P(C) (site 4 of 4) in ZrTa₆C₇ [#12] (sublattice concentration 1/21) was studied in r²SCAN (remark: doubtful: it includes the strain energy of another functional's geometry), where its substitution energy equals 1.58 eV.
CsCl-type FeRh(110) (slab thickness = 12.8 Å) was studied in optB88-vdW, where its work function equals 4.77 eV.
The (010) surface of SrCaZn4P4 [C2/m] (4.0 Å film) was studied in PET-OMAD-S (machine-learned potential), where its surface energy equals 0.76 J/m2.
Within GGA-PBEsol, ZrCuSi₂(100) [#129] (slab thickness = 5.5 Å) is found to have a work function of 4.31 eV.
Within GGA-PBE, Zr3Ge3N8 [R-3m] (remark: doubtful: it includes the strain energy of another functional's geometry) is found to have a formation energy of -0.54 eV/atom.
Within GGA-PBEsol, Al(Si) in YScSi₂O₇ [#5] (sublattice concentration 1/6) is found to have a net spin moment of the cell of 1 μB and a largest spin moment on one atom of 0.338 μB.
In₂CS [#160] was studied in PET-OMat-S (machine-learned potential), where its elastic constant C44 equals 20.88 GPa.
Within HSE, YSeH [P-6m2] is found to have a calculated widest gap near the Fermi level of 2.337 eV and a calculated gap between filled and empty levels of 2.337 eV.
Within GGA-PBEsol, an isolated sheet of BaSrF₂I₂ (remark: doubtful: the cell and its end members may not have kept one structure) is found to have an energy of mixing from SrFI and BaFI as such sheets of 9.107 meV/atom.
V(Si)⁰ (site 3 of 4) in SnSi₄C₅ [#156] (periodic cell with 30 atoms) was studied in BLYP (remark: doubtful: the moment doesn't fit the electron count, so bands are partly filled on this k-mesh), where its net spin moment of the cell equals 0.725 μB and its largest spin moment on one atom equals 0.113 μB.
Within GGA-PBE, RhCo(112̄0) [#187] (slab thickness = 9.3 Å) is found to have a density of states within about 0.2 eV of the Fermi level of 1.275 states/eV per atom, a spin polarisation near the Fermi level of -41.69 % and a largest spin moment on one atom of 2.071 μB.
Ag substituting for Pt in pyrite-type PtBi2 [Pa-3] (12.5% Ag) was studied in GGA-PBEsol, where its density of states within about 0.4 eV of the Fermi level equals 0.418 states/eV per atom.
InGaS₃ [#155] was studied in r2SCAN0 (remark: doubtful: the k-points may have missed a band edge, or a crossing of bands), where its calculated widest gap near the Fermi level equals 2.645 eV and its calculated gap between filled and empty levels equals 2.645 eV. Experimentally, InGaS3 (P61) has a band gap of 2.73 eV (imaging spectroscopic ellipsometry).
Within r2SCAN+SOC, Hf(Y) in YAuGe [#36] (sublattice concentration 1/8) is found to have a density of states within about 0.4 eV of the Fermi level of 0.256 states/eV per atom.
Within r2SCAN+SOC, zinc blende TaC(110) (slab thickness = 5.1 Å) (remark: doubtful: it includes the strain energy of another functional's geometry) is found to have a surface energy of 2.34 J/m2. Experiment gives TaC (phase not stated) a mean surface energy of 1.29 J/m² (1373 K).
The (110) surface of chalcopyrite MgSiAs2 [I-42d] (10.5 Å film) was studied in GGA-PBEsol, where its ionization potential equals 5.21 eV.